{"compound": "BaPt2Zn2", "space_group": "I4/mmm, no. 139", "method": "WC", "electronic density of states near the Fermi level (within about 0.2 eV) [states/eV per atom]": 0.372}
{"compound": "ordered RaMg2Se1.5S1.5", "space_group": "C2, no. 5", "method": "HSE", "ρ_calc [g/cm^3]": 4.801, "⟨dNN⟩ [Å]": 2.676, "lattice parameter a [Å]": 6.839, "lattice constant b [Å]": 13.41, "c lattice constant [Å]": 6.839, "cell angle beta (conventional cell) [°]": 103.2}
{"compound": "MnP-type palladium monosilicide", "space_group": "Pnma, no. 62", "system": "-3% (001) biaxial strain", "method": "LDA", "electronic density of states near the Fermi level (within about 0.2 eV) [states/eV per atom]": 0.279, "strain energy per atom [meV/atom]": 19.96, "mean biaxial stress (tension positive) [GPa]": -7.516}
{"compound": "B1 calcia", "system": "(111) plane strained biaxially by -3%, remaining dimensions unchanged", "method": "r²SCAN", "calculated E_gap [eV]": 4.1, "observed": "unstrained CaO (Fm-3m): band gap = 7.0 eV"}
{"compound": "Cl2Cs", "space_group": "I4/mmm, no. 139", "system": "-1% strain applied along the [100] axis", "method": "MACE-MPA-0 (machine-learned potential)", "V/N [A^3/atom]": 43}
{"compound": "PdSi2", "space_group": "I4/mcm, no. 140", "method": "LDA", "minimum optical phonon frequency ω_min at the Γ point (imaginary modes negative) [cm-1]": 80.18}
{"compound": "GeNbTa", "space_group": "I4mm, no. 107", "method": "WC", "electronic density of states near the Fermi level (within about 0.2 eV) [states/eV per atom]": 0.533, "⟨vF⟩ [10⁵ m/s]": 4.783}
{"compound": "Al4CuNiRh6", "space_group": "I4/mmm, no. 139", "method": "LDA", "magnetic moment per atom [Bohr magnetons per atom]": 0.1}
{"compound": "vanadium(IV) oxide(R)", "system": "+2% strain applied along the [110] axis", "method": "HSE", "V/N [A^3/atom]": 10, "observed": "unstrained VO2 (P42/mnm): volume = 9.77 Å³/atom (diffraction)"}
{"compound": "BaCaLi2Zn2", "space_group": "P-3m1", "method": "GGA-PBEsol", "E_form [eV atom⁻¹]": -0.1}
{"compound": "Mn3Si (trimanganese silicide)", "space_group": "Pm-3m, no. 221", "method": "HISS", "calculated E_gap [eV]": 0.0, "observed": "Mn3Si (Fm-3m): band gap = 0 eV (metallic, no gap)"}
{"compound": "wurtzite boron monophosphide", "method": "PET-OMat-S+D3(BJ) (machine-learned potential)", "V/N [A^3/atom]": 11, "observed": "BP (F-43m): volume = 11.68 Å³/atom (diffraction)"}
{"compound": "FeGa2Si", "space_group": "P6_3/mmc, no. 194", "method": "PET-OMat-S (machine-learned potential)", "minimum optical phonon frequency ω_min at the Γ point (imaginary modes negative) [cm-1]": 89.91}
{"compound": "Hf2MoSiC4", "space_group": "P3m1", "system": "+1.5% uniaxial strain along [1-100]", "method": "r²SCAN", "minimum optical phonon frequency ω_min at the Γ point (imaginary modes negative) [cm-1]": 36.53}
{"compound": "Mg2CdZnO4", "space_group": "P4mm", "system": "-3% biaxial strain in the (001) plane", "method": "BLYP", "remark": "doubtful: it relaxed to a cell whose proportions differ from the given one's by over 8%", "V/N [A^3/atom]": 12}
{"compound": "Ag2GeSTe2", "space_group": "Cmc2_1, no. 36", "method": "r²SCAN", "remark": "doubtful: the gap is so narrow that the bands may be inverted", "CBM effective mass [mₑ]": 0.09}